First-principles data

In the lab, unstrained GaAs (zincblende, F-43m) shows a band gap of 1.42 eV (298 K).
Q: What does GGA-PBEsol give for zinc-blende gallium(III) arsenide [F$\bar{4}$3m] (+1.5% biaxial strain parallel to (111)) (remark: doubtful: the gap is so narrow that the bands may be crossed or inverted)?
A: The computed band-gap energy is 0.13 eV.

Task: estimate the LDA result for GaYN$_{2}$ [P$\bar{4}$m2].
Answer: computed band-gap energy 0.43 eV

Q: What does GGA-PBEsol give for NiAs-type ScTe [P63/mmc] (-1.2% uniaxial strain along [0001])?
A: The computed band-gap energy is 0.00 eV.

Task: estimate the GGA-PBE result for layered lithium cobaltate (+0.75% biaxial strain parallel to (0001)).
Answer: computed band-gap energy 1.09 eV

When BN (hexagonal, P63/mmc) is measured, the band gap is 6.4 eV (approximate).
Q: What does HSE give for boron nitride [P$\bar{6}$m2]?
A: The computed band-gap energy is 0.00 eV.

Measurements on unstrained CsBr (CsCl type, Pm-3m) find a band gap of 7.3 eV (mostly low-temperature values).
Task: estimate the HSE06@PBE result for cesium bromide [Pm$\bar{3}$m] (lattice parameters set to CsCl values).
Answer: computed band-gap energy 5.73 eV

When ZnSe (F-43m) is measured, the band gap is 2.82 eV.
Q: What does PBE0@PBE give for zinc-blende ZnSe [F-43m]?
A: The computed band-gap energy is 3.11 eV.

Task: estimate the PBE0@PBE result for double perovskite Ba2MgWO6 [Fm-3m].
Answer: computed band-gap energy 5.36 eV

Experiment gives unstrained KTaO3 (perovskite, cubic, Pm-3m) a band gap of 3.65 eV (77 K, second of two analyses, Faraday effect).
Q: What does GW (G0W0 from PBE) give for KTaO3 [Pm-3m] (-1% biaxial strain in the (001) plane)?
A: The computed band-gap energy is 3.43 eV.

In experiments on PtGe (B31, Pnma), the band gap is 0 eV (a metal, no gap).
Q: What does r²SCAN give for platinum monogermanide [P6$_{3}$mc]?
A: The computed band-gap energy is 0.00 eV.

Task: estimate the PBE0 result for YPtAs [F-43m] (remark: doubtful: the run may have ended in a false, metastable or unconverged electronic or spin state).
Answer: computed band-gap energy 0.52 eV

Q: What does GGA-PBE give for VTiGe$_{2}$ [P4/mmm]?
A: The computed band-gap energy is 0.00 eV.

Task: estimate the revTPSS result for In$_{2}$PAs [P$\bar{4}$m2] (lattice parameters set to In$_{2}$PSb values).
Answer: computed band-gap energy 0.00 eV

Measurements on IrNb (phase not stated) find a band gap of 0 eV (a metal, no gap).
Q: What does r²SCAN give for IrNb [P4/mmm]?
A: The computed band-gap energy is 0.00 eV.

Experiment gives unstrained AlP (zincblende, F-43m) a band gap of 2.45 eV (298 K, indirect).
Task: estimate the HSE06@PBE result for zinc-blende aluminium phosphide (+2.4% (001) biaxial strain, out-of-plane dimension fixed).
Answer: computed band-gap energy 2.24 eV

In the lab, La2O3 (P-3m1) shows a band gap of 5.34 eV (optical spectra).
Q: What does GW (G0W0 from PBE) give for A-type lanthanum(III) oxide?
A: The computed band-gap energy is 5.40 eV.

Task: estimate the GGA-PBEsol result for CuAu-ordered AlGaN$_{2}$ [P$\bar{4}$m2] (+2.4% biaxial strain parallel to (001)).
Answer: computed band-gap energy 2.71 eV

Q: What does GGA-PBEsol give for TaSi [Pm-3m]?
A: The computed band-gap energy is 0.00 eV.

Task: estimate the PBE+D3+U result for ZnSiN2 [R-3m].
Answer: computed band-gap energy 2.58 eV

When BaSe (Fm-3m) at ambient pressure is measured, the band gap is 3.6 eV.
Q: What does rev-vdW-DF2 give for rock-salt barium selenide [Fm$\bar{3}$m] (at p = 4 GPa)?
A: The computed band-gap energy is 1.76 eV.

Q: What does r²SCAN give for Li2AlZn [F-43m] (1 + 1 superlattice)?
A: The computed band-gap energy is 0.00 eV.

Task: estimate the GW (G0W0 from PBE) result for Zn$_{2}$SSe [P$\bar{4}$m2] (+3% biaxial strain parallel to (001)).
Answer: computed band-gap energy 2.47 eV

Q: What does GGA-PBEsol give for Cu2ZnO3 [P-3m1]?
A: The computed band-gap energy is 0.00 eV.

Task: estimate the LAK result for Ni$_{2}$YSi$_{2}$ [I4/mmm].
Answer: computed band-gap energy 0.00 eV